Calculated properties

We ran DFT (PBE) on ordered Ta<sub>0.2</sub>Nb<sub>0.8</sub>N in P-6m2 (remark: doubtful) and found that its DOS near E<sub>F</sub> (about ±0.2 eV) is 0.095 states/eV per atom.

We ran HSE06 hybrid DFT on BaSr2Ti3O9 in P-3m1 (+2% biaxial strain in the (11-20) plane, other dimensions held) and found that its computed direct band gap is 3.395 eV.

When Ta<sub>3</sub>SiGe<sub>4</sub> in P-43m is calculated with r2SCAN+SOC, the atomic volume is 24.1 Å³ per atom.

We ran GW (G₀W₀@PBE) on Zn2SeTe in P-4m2 and found that its computed direct band gap is 1.805 eV. When ZnSe0.5Te0.5 (alloy, F-43m) is measured, the band gap is 2.3 eV.

We ran DFT (PBEsol) on WNb in Cmmm and found that its softest optical mode frequency at q = 0 (negative if unstable) is 168.5 cm⁻¹.

We ran DFT (PBE) on Hg2Zn2SeTe3 in Pm (+2% biaxial strain in the (001) plane) and found that its atomic volume is 32.2 Å³ per atom.

When α-MnTe in P63/mmc (-1% uniaxial strain along [1-100]) is calculated with DFT (PBEsol), the net spin moment is 0.00 Bohr magnetons per atom.

When cubic perovskite TiBaO<sub>3</sub> is calculated with AM05 (remark: doubtful), the hole conductivity effective mass (directional harmonic mean) is 1.099 m0.

We ran r2SCAN meta-GGA on beta-Sn<sub>3</sub>N<sub>4</sub> (remark: doubtful: the gap is so narrow that the bands may be inverted) and found that its CBM effective mass is 0.09 m0.

We ran SevenNet-0 (machine-learned potential) on Cu4SnSiO8 in C2/m and found that its G<sub>VRH</sub> is 34.79 GPa, its VRH Young's modulus is 96.11 GPa, its Hill-averaged Poisson ratio is 0.381, its polycrystalline longitudinal sound velocity is 5.611 km s⁻¹, its transverse acoustic velocity v<sub>T</sub> in polycrystalline form is 2.458 km s⁻¹ and its Θ<sub>D</sub> (elastic) is 372.7 K.

When IrAl in Pm-3m (on the lattice of NiAl) is calculated with DFT-LDA, the G<sub>VRH</sub> is 190.9 GPa, the VRH Young's modulus is 505.7 GPa, the elastic constant C<sub>11</sub> is 665.1 GPa, the elastic constant C<sub>12</sub> is 387.8 GPa and the elastic constant C<sub>44</sub> is 236.4 GPa.

We ran DFT (PBEsol) on TiSrO<sub>3</sub> in Amm2 and found that its atomic volume is 11.8 Å³ per atom. Experiment gives TiSrO3 (Pm-3m) a volume of 11.85 Å³/atom (diffraction).

We ran PET-OMat-S+D3(BJ) (machine-learned potential) on In<sub>6</sub>As<sub>5</sub>N in P31m and found that its atomic volume is 25.9 Å³ per atom.

We ran PET-OMat-S (machine-learned potential) on NaMgGa2Ge2 in P3m1 and found that its elastic constant C<sub>44</sub> is 28.14 GPa.

We ran DFT (PBEsol) on PbMgO<sub>2</sub> in P4mm (on the lattice of MgSnO2) and found that its computed direct band gap is 2.004 eV.

When ordered GaP<sub>0.5</sub>Sb<sub>0.5</sub> in R3m is calculated with PET-MAD-S 1.6 (machine-learned potential), the atomic volume is 24.4 Å³ per atom.

When Al2PAs in P3m1 (on the lattice of Ga2PAs) is calculated with GFN1-xTB (tight binding), the incompressibility is 45 GPa.

We ran DFT (PBE) on Ag<sub>4</sub>Au in R-3m and found that its DOS near E<sub>F</sub> (about ±0.2 eV) is 0.267 states/eV per atom.

We ran DFT (PBEsol) on Pb<sub>2</sub>NI in R-3m and found that its ρ is 9.256 g/cc, its mean nearest-neighbor separation is 2.787 Å, its a-axis lattice constant is 3.854 Å, its c is 23.24 Å and its mean bond length between the Pb site and its 3 nearest neighbours is 2.588 Å.

We ran MACE-MPA-0 (machine-learned potential) on V<sub>2</sub>BiLiO<sub>7</sub> in C2 and found that its atomic volume is 14.8 Å³ per atom.

When MgF<sub>2</sub> in Pnma is calculated with DFT (PBE), the softest optical mode frequency at q = 0 (negative if unstable) is -100.2 cm⁻¹.

When W2Mo2S3Se5 in P3m1 (-0.8% biaxial strain in the (0001) plane) is calculated with PET-OMAD-S+D3(BJ) (machine-learned potential), the atomic volume is 17.6 Å³ per atom.

We ran DFT (PBE) on CdZn3Se4 in P-43m and found that its atomic volume is 25.2 Å³ per atom.

We ran HSE06@PBE on InTlS<sub>2</sub> in I4/mcm (on the lattice of TlInSe2) and found that its computed E<sub>g</sub> is 1.67 eV. When unstrained InTlS2 (monoclinic layered, C2/c) is measured, the band gap is 2.23 eV (300 K, optical measurements).

We ran DFT (PBEsol) on Cd<sub>5</sub>MgTe<sub>6</sub> in P3m1 and found that its ρ is 5.485 g/cc, its mean nearest-neighbor separation is 2.806 Å, its a-axis lattice constant is 4.583 Å, its c is 22.50 Å and its mean bond length between the Te site and its 4 nearest neighbours is 2.809 Å.

When ReMoS<sub>2</sub>Se<sub>2</sub> in P-6m2 is calculated with DFT-LDA, the DOS near E<sub>F</sub> (about ±0.2 eV) is 0.538 states/eV per atom and the maximum local spin moment is 0.000 μ_B.

When α-quartz GeO2 in P3221 is calculated with rigid-ion Morse (force field), the atomic volume is 16.6 Å³ per atom. As measured, it has a volume of 13.54 Å³/atom (298 K, diffraction).

When spinel V<sub>3</sub>O<sub>4</sub> is calculated with DFT (PBE) (remark: not the ground state; doubtful), the DOS near E<sub>F</sub> (about ±0.4 eV) is 0.768 states/eV per atom.

When TaScLi in P6<sub>3</sub>/mmc is calculated with PET-OMat-S (machine-learned potential), the elastic constant C<sub>44</sub> is 23.28 GPa.

When cubic LaAlO3 in Pm-3m (+0.75% biaxial strain in the (001) plane) is calculated with DFT-LDA, the energy relative to the unstrained structure is 1.457 meV atom⁻¹ and the avg. in-plane stress (+ = tension) is 3.123 GPa.

We ran DFT (PBE) on MnV<sub>3</sub> in Cmmm (+1.2% uniaxial strain along [001]) and found that its atomic volume is 12.7 Å³ per atom.

When a two-dimensional crystal of CdSn<sub>3</sub>O<sub>4</sub> (on the lattice of Sn3ZnO4) is calculated with HSE06@PBE (remark: doubtful), the IP is 5.94 eV.